Simulation summary

Calculations on TlSc2AsSe2 (space group P-3m1) with rev-vdW-DF2 yield a ρ of 6.12 g/cm3 and a formation energy with respect to competing phases of 7 meV/atom. Calculations on LiReO4 (space group P3121, No. 152) with HSE06 yield a calculated E_gap of 6.00 eV. Calculations on K2AuP (space group Cmcm) with r²SCAN+rVV10 yield a heat of formation of -0.58 eV/atom. Calculations on LiMn2F7 (space group C2/c, No. 15) with r²SCAN+U yield an atomic volume of 11.4 Å3/atom. Calculations on LaIn2Sn2 (space group P4/m, No. 83) with PBE yield a ρ of 7.20 g/cm3, a formation energy with respect to competing phases of 110 meV/atom, a cohesive energy of 3.38 eV/atom and a density of states at the Fermi energy of 0.58 per eV per atom. With HSE06, we obtain for Rb2NiF4 (space group I4/mmm) a calculated E_gap of 6.28 eV. With PBE, we obtain for FeTiS2 (space group P-3m1, No. 164) (nonmagnetic calculation) a heat of formation of -0.87 eV/atom. Calculations on CoTeBr (space group P3m1, No. 156) with HSE06 yield a calculated E_gap of 1.61 eV. Calculations on CdPdCl4 (space group P-42c, No. 112) with HSE06 yield a calculated E_gap of 2.55 eV. With r²SCAN+U, we obtain for TlCoCl4 (space group P1, No. 1) a heat of formation of -0.88 eV/atom. With r²SCAN+rVV10, we obtain for Mg3MnS4 (space group P-43m) a heat of formation of -1.49 eV/atom. With r²SCAN, harmonic, we obtain for CaBeC (space group Pnma, No. 62) a min ω_opt(Γ) (r2SCAN, < 0 if imaginary) of 35 cm^-1, a highest Γ-point phonon frequency without LO-TO splitting (r2SCAN) of 856 cm^-1, a lowest cell-doubling phonon frequency (r2SCAN, negative if imaginary) of 31 cm^-1, a max. imag. phonon freq. (r2SCAN, listed as negative, 0 if none) of 0 cm^-1, a maximum phonon frequency (r2SCAN) of 873 cm^-1 and a r2SCAN phonon frequency averaged over all modes of 423 cm^-1. With r²SCANh, we obtain for Li2ZnAl2S5 (space group P21, No. 4) a heat of formation of -1.39 eV/atom. Calculations on cubic Laves phase YCo2 (space group Fd-3m) (compare: mixture) with LDA yield a volume in the local-density approximation of 13.81 Å3/atom, a LDA formation energy of -0.247 eV/atom and a maximum atomic moment m_max within the LDA of 0.00 μB. Experimentally, it has a volume of 15.65 Å³/atom (diffraction). With HSE06, we obtain for AgAuBr4 (space group C2/c) a calculated E_gap of 1.31 eV. With r2SCAN, we obtain for Pb(AsF6)F (space group P-1) an atomic volume of 13.2 Å3/atom. As measured, it has a volume of 13.17 Å³/atom (diffraction).